Calculated properties

Crystal, Symmetry, Case, measured, Theory, Remark, Result
ordered Cu2Al0.5Ga0.5, No. 26, in the Au4AlGa lattice, -, DFT-PBEsol, -, electronic density of states near the Fermi level (within about 0.4 eV) 0.309 states/eV per atom
Cu7In, Fm-3m, -, -, DFT-r2SCAN, -, electronic density of states near the Fermi level (within about 0.2 eV) 0.235 states/eV per atom
K2NiF4-type Ca2GeO4, I4/mmm, +1.5% biaxial strain in the (001) plane, -, DFT-HSE06, -, calculated VBM–CBM gap 4.90 eV
GaGeP, No. 156, -, -, DFT-PBEsol, -, average volume per atom 21.0 Å³/atom
alpha-O, C2/m, started as C2/c, -, DFT (LDA), -, average volume per atom 14.7 Å³/atom
BaPb2Te3, No. 164, -, -, PET-OMAD-S (machine-learned potential), -, Voigt–Reuss–Hill shear modulus 19.51 GPa; polycrystalline Young's modulus (Hill) 49.76 GPa; C11 61.39 GPa; C12 19.08 GPa; C13 29.98 GPa; C33 51.54 GPa
SiS2, No. 5, -, -, LC-ωPBE, -, calculated minimum direct energy gap 9.525 eV
ordered In0.5Al0.5Sb, No. 160, +2% equibiaxial strain in (0001), -, DFT-PBEsol, doubtful: the gap is so narrow that the bands may be inverted, CBM effective mass 0.03 m_0
CoNi2Sn, P4/mmm, on the lattice of RhNi2Sn, -, TASK, -, magnetic moment 0.59 μB per atom
Pb4MgS3Se2, No. 107, -, -, r2SCAN+rVV10, -, calculated minimum direct energy gap 1.002 eV
Ni2Pd2Sn3, No. 38, in the Ni2Cu2Sn3 lattice, -, DFT-r2SCAN, -, calculated VBM–CBM gap 0.00 eV
C10H12Sb2O4, No. 2, -, -, r2SCAN+D3(BJ), -, ρ 2.227 g/cc; mean nearest-neighbour distance 1.277 angstrom; cell parameter a 5.832 angstrom; length of lattice vector b 6.082 angstrom; lattice parameter c 9.738 angstrom; average of the 2 shortest interatomic distances from the Sb site 1.708 angstrom
Pt3MoSe6Te2, Pmm2, -, -, r2SCAN+D3(BJ), -, average volume per atom 22.0 Å³/atom
BaHgSi, No. 194, -, -, DFT-r2SCAN, -, formation energy from the elements -0.48 eV atom⁻¹
HfMoSe4, Cm, -, -, r2SCAN+D3(BJ), -, average volume per atom 22.3 Å³/atom
C14H16Cl2N2O6, No. 2, +2.4% biaxial (100) strain at constant perpendicular cell length, -, r2SCAN+D4, doubtful: the result may have an error that comes from the set-up or the analysis, hole effective mass (harmonic mean over directions) 5.725 m_0
Ti8MnWCo2, No. 12, +1.5% [100]/[010] shear strain, -, DFT-PBEsol, -, calculated VBM–CBM gap 0.00 eV
C6Cl2N2S4, No. 14, P = 6 GPa, "C6Cl2N2S4 (P21/c) at ambient pressure: volume = 16.90 Å³/atom (293 K, diffraction)", r2SCAN+D4, -, average volume per atom 13.6 Å³/atom
Ta3TiMn8In4, No. 221, -, -, rMS-RPBEl, doubtful: it includes the strain energy of another functional's geometry, formation energy from the elements 0.07 eV atom⁻¹
YMnCuAs2, No. 119, -, -, DFT-HSE06, not the ground state, electronic density of states near the Fermi level (within about 0.2 eV) 0.398 states/eV per atom; spin polarisation near the Fermi level -36.06 %; highest spin magnetic moment among all atomic sites 3.960 Bohr magnetons
CaAgSb, No. 187, -, CaAgSb (Pnma): volume = 24.75 Å³/atom (diffraction), PET-MAD-S 1.6 (machine-learned potential), -, average volume per atom 26.1 Å³/atom
Al4SnSiSe2, I-4, -, -, mBJ, -, hole effective mass (harmonic mean over directions) 0.538 m_0
KCoNiF6, Imma, -, -, PBE+U, -, magnetic moment 0.22 μB per atom
NaTlHg2Sb2, No. 164, -, -, vdW-DF2, -, wavenumber of the lowest-lying optical phonon at the Brillouin zone centre (negative if imaginary) 15.55 cm⁻¹
PdCrTe4, P2/m, -, -, DFT-HSE06, -, magnetic moment 0.47 μB per atom
CClAs, No. 107, -, -, r2SCAN+D3(BJ), -, formation energy from the elements 0.86 eV atom⁻¹
C6H2Cl2N2O, No. 19, -, -, GW (G0W0 from PBEsol), -, calculated minimum direct energy gap 4.359 eV
WCu7, No. 139, -, -, DFT-r2SCAN, -, formation energy from the elements 0.24 eV atom⁻¹
CaRuC, P4/nmm, at 4.5 GPa, -, r2SCAN+SOC, -, calculated VBM–CBM gap 0.00 eV
InGaAl5As7, No. 160, in the InGaAl5P7 lattice, -, DFT-HSE06, -, bulk elastic modulus 112 GPa
InSbSTe2, Imm2, -, -, DFT-PBEsol, -, ρ 6.332 g/cc; mean nearest-neighbour distance 2.889 angstrom; cell parameter a 4.147 angstrom; length of lattice vector b 6.050 angstrom; lattice parameter c 21.90 angstrom; average of the 6 shortest interatomic distances from the In site 2.992 angstrom
Ta2W3Ni, No. 5, P = 8 GPa, -, HSEsol, -, calculated VBM–CBM gap 0.00 eV